- Hg3S2Se in P63mc, +2% biaxial strain in the (0001) plane: DFT (r2SCAN) unit-cell parameter a 4.342 Å, unit-cell parameter c 20.54 Å, density 7.378 g cm⁻³, mean nearest-neighbour distance 2.610 Å, d<sub>min</sub>(S–first shell) 2.591 Å, maximum distance from S to its first-shell neighbors 2.611 Å
- Ti2NbNi3Cu3Al3 in Imm2: DFT (r2SCAN) unit-cell parameter a 4.190 Å, unit cell dimension b 12.58 Å, unit-cell parameter c 5.963 Å, density 6.723 g cm⁻³, mean nearest-neighbour distance 2.541 Å, d<sub>min</sub>(Ti–first shell) 2.539 Å
- WNi2Si2 in I4/mmm: DFT (r2SCAN) unit-cell parameter a 3.452 Å, unit-cell parameter c 10.28 Å, density 9.688 g cm⁻³, mean nearest-neighbour distance 2.325 Å
- SnPbS<sub>2</sub> in Amm2, no. 38: r2SCAN+rVV10 unit-cell parameter a 4.146 Å, unit cell dimension b 4.102 Å, unit-cell parameter c 11.64 Å, density 6.543 g cm⁻³, mean nearest-neighbour distance 2.635 Å [experiment: SnPbS2 (teallite, Pnma): density 6.36 g/cm³ (measured on mineral)]
- Co<sub>9</sub>FeIn<sub>2</sub>N<sub>3</sub> in P-3m1, no. 164: DFT (r2SCAN) unit-cell parameter a 5.368 Å, unit-cell parameter c 6.545 Å, density 8.722 g cm⁻³, mean nearest-neighbour distance 2.047 Å
- CdBe<sub>4</sub>Te<sub>5</sub> in P3m1, no. 156: hybrid DFT (HSE06) unit-cell parameter a 4.074 Å, unit-cell parameter c 34.24 Å, density 5.306 g cm⁻³, mean nearest-neighbour distance 2.473 Å
- tantalum titanium platinum selenide TaTiPtSe₆ in Cm, #8, under an applied pressure of 0.5 GPa: r2SCAN+rVV10 unit-cell parameter a 13.47 Å, unit cell dimension b 3.589 Å, unit-cell parameter c 8.658 Å, density 7.448 g cm⁻³, mean nearest-neighbour distance 2.520 Å, d<sub>min</sub>(Ti–first shell) 2.523 Å
- Al<sub>3</sub>Ga<sub>2</sub>InAs<sub>6</sub> in P3m1, no. 156, -0.8% uniaxial strain parallel to [11-20]: hybrid DFT (HSE06) unit-cell parameter a 4.051 Å, unit-cell parameter c 20.06 Å, density 4.600 g cm⁻³, mean nearest-neighbour distance 2.470 Å, maximum distance from As to its first-shell neighbors 2.633 Å, mean lateral strain ε<sub>lat</sub> 0.405 %
- Ir<sub>2</sub>NbTiY in I-4m2, no. 119: DFT (r2SCAN) unit-cell parameter a 4.347 Å, unit-cell parameter c 10.49 Å, density 10.29 g cm⁻³, mean nearest-neighbour distance 2.710 Å
- Zn<sub>2</sub>SeS in P-4m2, no. 115: hybrid DFT (HSE06) unit-cell parameter a 3.936 Å, unit-cell parameter c 11.11 Å, density 4.665 g cm⁻³, mean nearest-neighbour distance 2.399 Å
- InGaPSb in P2221, +3% biaxial strain in the (001) plane: DFT (r2SCAN) unit-cell parameter a 6.195 Å, unit cell dimension b 6.217 Å, unit-cell parameter c 5.807 Å, density 5.009 g cm⁻³, mean nearest-neighbour distance 2.554 Å, d<sub>min</sub>(Sb–first shell) 2.669 Å
- BiPt<sub>6</sub>Cr in P4/mmm, no. 123: DFT-PBEsol unit-cell parameter a 3.963 Å, unit-cell parameter c 8.108 Å, density 18.67 g cm⁻³, mean nearest-neighbour distance 2.741 Å
- Cr<sub>3</sub>Ti<sub>3</sub>C<sub>4</sub> in P3m1, no. 156: DFT-PBEsol unit-cell parameter a 2.971 Å, unit-cell parameter c 14.00 Å, density 5.392 g cm⁻³, mean nearest-neighbour distance 2.010 Å
- V<sub>5</sub>S<sub>4</sub>Se<sub>6</sub> in P3m1, no. 156, -2.4% uniaxial strain parallel to [1-100]: r2SCAN+D3(BJ) unit-cell parameter a 3.210 Å, unit-cell parameter c 30.35 Å, density 5.180 g cm⁻³, mean nearest-neighbour distance 2.379 Å, d<sub>min</sub>(Se–first shell) 2.438 Å, maximum distance from Se to its first-shell neighbors 2.477 Å
- In<sub>3</sub>Rh<sub>4</sub>Sc in Pmmm, no. 47, +3% uniaxial strain parallel to [010]: DFT (r2SCAN) unit-cell parameter a 3.297 Å, unit cell dimension b 4.559 Å, unit-cell parameter c 8.861 Å, density 9.986 g cm⁻³, mean nearest-neighbour distance 2.753 Å, d<sub>min</sub>(Rh–first shell) 2.744 Å
- H<sub>4</sub>MnAs<sub>3</sub>NS<sub>6</sub> in R3, no. 146: hybrid DFT (HSE06) unit-cell parameter a 9.281 Å, unit-cell parameter c 11.36 Å, density 2.882 g cm⁻³, mean nearest-neighbour distance 1.843 Å, d<sub>min</sub>(As–first shell) 2.177 Å, maximum distance from As to its first-shell neighbors 2.320 Å [experiment: a = 9.187, c = 10.854 Å (93 K, diffraction)]
- Y3ScAl4 in Im-3m: DFT (r2SCAN) unit-cell parameter a 7.099 Å, density 3.895 g cm⁻³, mean nearest-neighbour distance 3.074 Å
- BiDy<sub>2</sub>O<sub>2</sub> in I4/mmm, no. 139: DFT-PBEsol unit-cell parameter a 3.839 Å, unit-cell parameter c 13.42 Å, density 9.498 g cm⁻³, mean nearest-neighbour distance 2.475 Å, d<sub>min</sub>(Dy–first shell) 2.211 Å, maximum distance from Dy to its first-shell neighbors 2.211 Å [experiment: a = 3.882, c = 13.27 Å (ThCr2Si2 type, polycrystal, nominal O amount 1.4, powder XRD Rietveld)]
- SnCu<sub>2</sub>Ni<sub>5</sub> in I4/mmm, no. 139: DFT-PBEsol unit-cell parameter a 3.690 Å, unit-cell parameter c 13.64 Å, density 9.643 g cm⁻³, mean nearest-neighbour distance 2.477 Å
- Cu<sub>2</sub>YMg in P6<sub>3</sub>/mmc, no. 194: DFT (r2SCAN) unit-cell parameter a 4.516 Å, unit-cell parameter c 8.386 Å, density 5.389 g cm⁻³, mean nearest-neighbour distance 2.739 Å
- AuAlB<sub>4</sub> in P6/mmm, no. 191, at 3 gigapascals: DFT (r2SCAN) unit-cell parameter a 3.019 Å, unit-cell parameter c 7.129 Å, density 7.885 g cm⁻³, mean nearest-neighbour distance 1.995 Å, d<sub>min</sub>(Al–first shell) 2.307 Å, maximum distance from Al to its first-shell neighbors 2.307 Å
- Zn<sub>3</sub>Mn<sub>2</sub>Hf in P4/mmm, no. 123: DFT-PBEsol unit-cell parameter a 3.045 Å, unit-cell parameter c 9.344 Å, density 9.288 g cm⁻³, mean nearest-neighbour distance 2.618 Å
- Hf<sub>2</sub>N<sub>2</sub>Se in P6<sub>3</sub>/mmc, no. 194, (0001)-plane biaxial strain: -0.8%: DFT (r2SCAN) unit-cell parameter a 3.578 Å, unit-cell parameter c 13.22 Å, density 10.51 g cm⁻³, mean nearest-neighbour distance 2.264 Å, d<sub>min</sub>(Hf–first shell) 2.110 Å, maximum distance from Hf to its first-shell neighbors 2.168 Å
- Co<sub>8</sub>Fe<sub>4</sub>SiGe<sub>3</sub> in Pm-3m, no. 221: DFT (r2SCAN) unit-cell parameter a 5.678 Å, density 8.536 g cm⁻³, mean nearest-neighbour distance 2.445 Å
- Pt<sub>2</sub>HfS<sub>2</sub>Se<sub>4</sub> in P3m1, no. 156: HSE06+D3 unit-cell parameter a 3.661 Å, unit-cell parameter c 16.96 Å, density 8.003 g cm⁻³, mean nearest-neighbour distance 2.497 Å, d<sub>min</sub>(S–first shell) 2.415 Å, maximum distance from S to its first-shell neighbors 2.527 Å
- Al<sub>3</sub>AgAs<sub>2</sub>Se<sub>2</sub> in P-4m2, no. 115: hybrid DFT (HSE06) unit-cell parameter a 3.990 Å, unit-cell parameter c 11.98 Å, density 4.324 g cm⁻³, mean nearest-neighbour distance 2.465 Å
- ordered Rb₁.₅K₀.₅CaPb in Pm, #6, (100)-plane biaxial strain: +1.5%: DFT (r2SCAN) unit-cell parameter a 7.409 Å, unit cell dimension b 7.616 Å, unit-cell parameter c 7.703 Å, density 3.092 g cm⁻³, mean nearest-neighbour distance 3.540 Å, d<sub>min</sub>(Rb–first shell) 3.926 Å
- Sn<sub>2</sub>SSe<sub>3</sub>, atomically thin sheet: DFT (r2SCAN) unit-cell parameter a 3.796 Å, unit cell dimension b 6.568 Å, mean nearest-neighbour distance 2.653 Å, thickness t measured between outermost atomic centres 3.182 Å
- MoW<sub>3</sub>S<sub>8</sub> in Imm2, no. 44, at 2 gigapascals: r2SCAN+D3(BJ) unit-cell parameter a 3.153 Å, unit cell dimension b 24.12 Å, unit-cell parameter c 5.462 Å, density 7.227 g cm⁻³, mean nearest-neighbour distance 2.396 Å, d<sub>min</sub>(W–first shell) 2.391 Å
- NbTi<sub>2</sub>Te<sub>4</sub> in C2/m, no. 12, (001)-plane biaxial strain: +2.25%: DFT-PBEsol unit-cell parameter a 14.60 Å, unit cell dimension b 3.740 Å, unit-cell parameter c 6.903 Å, density 6.987 g cm⁻³, mean nearest-neighbour distance 2.752 Å, d<sub>min</sub>(Nb–first shell) 2.754 Å
- La4ZnCd2HgSi4 in C2, at 4.5 GPa: DFT (r2SCAN) unit-cell parameter a 6.085 Å, unit cell dimension b 15.04 Å, unit-cell parameter c 6.081 Å, density 6.915 g cm⁻³, mean nearest-neighbour distance 2.713 Å, d<sub>min</sub>(Si–first shell) 2.369 Å
- yttrium hexaboride (YB<sub>6</sub>) in Pm-3m, no. 221: DFT (r2SCAN) unit-cell parameter a 4.090 Å, density 3.732 g cm⁻³, mean nearest-neighbour distance 1.823 Å, d<sub>min</sub>(B–first shell) 1.626 Å, maximum distance from B to its first-shell neighbors 1.742 Å [experiment: a = 4.1 Å (single crystal, X-ray diffraction), density 3.67 g/cm³ (CaB6 type)]